Simulation summary

KAgGeS3 (P21) was studied in PBE, where its mean electron mass equals 0.42 m_e.
Within PBEsol, HfTi3O8 (P2/c) (P2/c order with 50% unlike pairs) is found to have a volume of 12 Å³/atom.
Within LDA, CdInS₂Cl (No. 10) is found to have a mean distance from the In site to its 4 nearest neighbours of 2.520 Å.
Ga₂CS (No. 160) (+2% uniaxial strain along [0001], other dimensions held) was studied in PBE, where its calculated band gap equals 0.9 eV.
As measured, Ag (Fm-3m) has a = 4.08 Å (photographic X-ray diffraction) and a density of 10.5 g/cm³ (cubic close-packed). fcc Ag was studied in PBE, where its lattice constant a equals 4.149 Å, its density equals 10.03 g/cm³, its mean distance to the nearest neighbour equals 2.934 Å and its shortest distance from Ag to another atom equals 2.934 Å.
TiSiGeNbO₈ (No. 119) was studied in MACE-MPA-0 (machine-learned potential), where its volume equals 11 Å³/atom.
Within PBE, CeOTe (No. 216) is found to have a density of 6.167 g/cm³, a mean distance to the nearest neighbour of 2.917 Å, a lattice constant a of 6.736 Å and a mean distance from the Te site to its 4 nearest neighbours of 2.917 Å.
Within PBE0@PBE, an isolated sheet of BiSbTe₃ is found to have a calculated smallest direct gap of 1.940 eV.
In the lab, unstrained SrTiO3 (cubic perovskite, Pm-3m) shows a highest zone-centre phonon of 546 cm⁻¹ (earlier experimental reports). Within PBE, cubic SrTiO3 (Pm-3m) (-1% biaxial strain in the (110) plane) (remark: without LO-TO splitting) is found to have a top optical phonon of 530 cm-1.
ordered Rb₀.₅Li₀.₅Ti₂O₄ (No. 216) was studied in MACE-MPA-0 (machine-learned potential), where its shear modulus (Hill average) equals 25.70 GPa, its Young's modulus (Hill average) equals 72.51 GPa, its elastic constant C11 equals 158.1 GPa, its elastic constant C12 equals 124.0 GPa and its elastic constant C44 equals 33.88 GPa.
Within LDA, an isolated sheet of In₅GaSe₆ (+4.8% biaxial strain in its plane) is found to have an energy relative to the unstrained cell of 34.24 meV/atom and a mean in-plane stress, positive in tension of 3.078 N/m.
Within GFN1-xTB (tight binding), Bi₃SbTe₆ (No. 6) (+2.4% uniaxial strain along [100], other dimensions held) is found to have an energy relative to the unstrained cell of 4.132 meV/atom and a uniaxial stress, positive in tension of 1.661 GPa.
Within PET-OMat-S (machine-learned potential), Y2Li2MgSn (P-6m2) is found to have a lowest optical phonon at the zone centre (negative if imaginary) of 65.24 cm⁻¹.
In experiments on Al0.5Ga0.5N (alloy, P63mc), the electronic permittivity is 4.4 (film, in the basal plane, infrared ellipsometry). Within r2SCAN, AlGaN2 (P4/mmm) (-0.5% uniaxial strain along [110]) is found to have a lowest optical phonon at the zone centre (negative if imaginary) of 230.8 cm⁻¹ and a mean electronic relative permittivity of 5.893.
KLaRu₂O₆ (No. 123) was studied in r2SCAN, where its calculated band gap equals 0.0 eV.
Within PBE, Heusler ZnCo₂Ge (on the lattice of FeCo2Ge) is found to have a density of states within about 0.2 eV of the Fermi level of 0.654 states/eV per atom, a mean Fermi velocity of 2.585 10⁵ m/s and a largest spin moment on one atom of 0.035 μB.
ScB₇N₈ (No. 8) (+1% uniaxial strain along [010]) was studied in PBE+D3(BJ) (remark: doubtful), where its mean electron mass equals 3.60 m_e.
Within r²SCAN+D3(BJ), ordered In₀.₇₅Ga₀.₂₅Se₀.₅S₀.₅ (No. 160) (+2.4% biaxial strain in the (0001) plane, other dimensions held) is found to have a mean distance to the nearest neighbour of 2.566 Å, a shortest distance from Ga to its first shell of neighbours of 2.458 Å and a longest distance from Ga to its first shell of neighbours of 2.631 Å.
As measured, CePtSi2 (Cmcm) has an ordered moment of 0.45 μB (for Ce, averaged over a spin-density wave, at 0.3 K, by neutron diffraction, on a polycrystal). CePtSi₂ (No. 63) (+1% biaxial strain in the (100) plane) was studied in PBE, where its spin polarisation near the Fermi level equals 57.98 %, its largest spin moment on one atom equals 0.381 μB, its energy relative to the unstrained cell equals 2.578 meV/atom and its mean in-plane stress, positive in tension equals 2.165 GPa.
Within GFN1-xTB (tight binding), α-Si₃N₄ (+0.5% biaxial strain in the (0001) plane) is found to have an energy relative to the unstrained cell of 0.616 meV/atom and a mean in-plane stress, positive in tension of 1.769 GPa.
Fe₂CoNi (No. 123) (-0.5% biaxial strain in the (001) plane) was studied in LDA, where its volume equals 10 Å³/atom.
Within LDA, ordered W₀.₂₅Mo₀.₇₅Te₂ (No. 187) is found to have a volume of 24 Å³/atom.
Within PBEsol, ScInN2 (P4/mmm) is found to have a mean electron mass of 0.12 m_e.
Within PBEsol, IrBi2 (P21/c) is found to have a volume of 25 Å³/atom.
Within r2SCAN, ζ′-Au₅Sn (+1.6% biaxial strain in the (10-10) plane, other dimensions held) is found to have a mean distance to the nearest neighbour of 2.946 Å, a shortest distance from Au to its first shell of neighbours of 2.924 Å and a longest distance from Au to its first shell of neighbours of 3.043 Å.
ordered Mg₀.₅Zn₀.₅Se (No. 166) was studied in PET-MAD-S 1.6 (machine-learned potential) (remark: doubtful: the cell is unstable against strain in DFT), where its bulk modulus equals 71 GPa.
TaNb₂AsO₁₀ (No. 6) (-1% uniaxial strain along [010]) was studied in PBEsol (remark: doubtful: the gap is so narrow that the bands may be inverted), where its hole mass (harmonic mean over directions) equals 1.853 m_e.
When LaB6 (Pm-3m) at ambient pressure is measured, the highest zone-centre phonon is 1242 cm⁻¹ (A1g mode, Raman). Within MACE-MPA-0 (machine-learned potential), LaB₆ (No. 221) (at 2 GPa) (remark: without LO-TO splitting) is found to have a top optical phonon of 1263 cm-1.
Within GFN1-xTB (tight binding), ordered MoS₁.₅Se₀.₅ (No. 12) (+1.6% biaxial strain in the (100) plane, other dimensions held) is found to have a hole mass (harmonic mean over directions) of 1.238 m_e.
Within PBEsol, ordered Ge₀.₇₅Si₀.₂₅ (No. 160) (+2.4% biaxial strain in the (11-20) plane) is found to have an energy relative to the unstrained cell of 13.00 meV/atom and a mean in-plane stress, positive in tension of 3.735 GPa.
Within PBE, CuPt-ordered In₀.₅Ga₀.₅Sb (No. 160) is found to have a volume of 33 Å³/atom.
Within PBE+D3(BJ), Bi₂Pd (No. 139) (remark: without LO-TO splitting) is found to have a top optical phonon of 107 cm-1.